DFT results

When KNaMnH₆ [F4̄3m, No. 216] is calculated with HSE06, the net magnetic moment μ is 0.33 Bohr magnetons per atom.

We ran PBEsol on Ba3MoSe6 [C2/m] and found that its density is 5.534 g/cm^3, its average nearest-neighbour interatomic distance is 2.706 Å, its length of lattice vector a is 12.35 Å, its cell length b is 6.644 Å, its c lattice constant is 8.329 Å and its conventional unit-cell parameter β is 120.5 °.

We ran MACE-MPA-0 (machine-learned potential) on AgCu₃Al₃ [R3m, No. 160] and found that its volume per atom is 14.5 Å3/atom.

When C4H16Cl6N2Pt [Immm] (-2.4% uniaxial strain along [100], other dimensions held) is calculated with B3LYP, the calculated bandgap energy is 3.87 eV.

We ran r2SCAN on Sc₃HfAg₄ [I4/mmm, No. 139] (I4/mmm ordering, 50% unlike pairs) and found that its ΔE_f is -0.17 eV per atom.

We ran r²SCANh on CF₂OS [P2₁/c, No. 14] (-2.25% equibiaxial strain in (010)) and found that its calculated bandgap energy is 4.63 eV.

When Fe2CrMn [Fm-3m] is calculated with SOGGA11, the volume per atom is 11.9 Å3/atom.

We ran r2SCAN on Sc₅Co₄Pb [P4/mmm, No. 123] (remark: doubtful) and found that its volume per atom is 17.4 Å3/atom.

When InSnO₃ [P3̄1m, No. 162] (-2.4% equibiaxial strain in (0001)) is calculated with PBEsol, the volume per atom is 16.6 Å3/atom.

We ran mBJ on ScAgO2 [P63/mmc] and found that its calculated bandgap energy is 2.92 eV. In experiments on ScAgO2 (R-3m), the optical gap is 3.8 eV (powder, diffuse reflectance).

When BaVO₂H [P4/mmm, No. 123] is calculated with HSE06, the ΔE_f is -2.26 eV per atom.

When Rh₆AgCu [C2/m, No. 12] is calculated with PBEsol, the volume per atom is 13.6 Å3/atom.

When BaVS₃ [Pm3̄m, No. 221] (external pressure of 6 GPa) is calculated with mBEEF (remark: doubtful), the largest local spin magnetic moment μ_spin is 1.204 μB.

When Pd₂TeSe₆ [P3̄1m, No. 162] is calculated with PBEsol, the bulk elastic modulus is 74 GPa.

When Li2NiPbO4 [P2/m] is calculated with CHGNet 0.3.0 (machine-learned potential) (remark: without LO-TO splitting), the ω_max(Γ) is 452 cm-1.

When CaCoRuGe₂ [C2, No. 5] is calculated with r2SCAN, the volume per atom is 17.1 Å3/atom.